Computed values

According to r²SCAN, tetragonal AgBO2 [I-4m2, No. 119] has a volume of 9.8 Å³/atom.
According to r²SCAN, trigonal Ta3N2 [P31m, No. 157] has a volume of 12.3 Å³/atom.
At the r²SCAN level, RbPO3 [Immm] shows a volume of 18.8 Å³/atom. When RbPO3 (P21/c) is measured, the volume is 16.50 Å³/atom (diffraction).
At the r²SCAN level, Mn4GaGe3 [R3] shows a volume of 14.5 Å³/atom.